Calculated properties

Zn5Se4S (space group R3m)
functional: HSE06
computed least direct gap: 2.50 eV
computed band gap with spin-orbit coupling: 2.36 eV
expt.: ZnS0.2Se0.8 (P63mc): band gap = 2.84 eV (nanostructure, UV-vis absorption edge)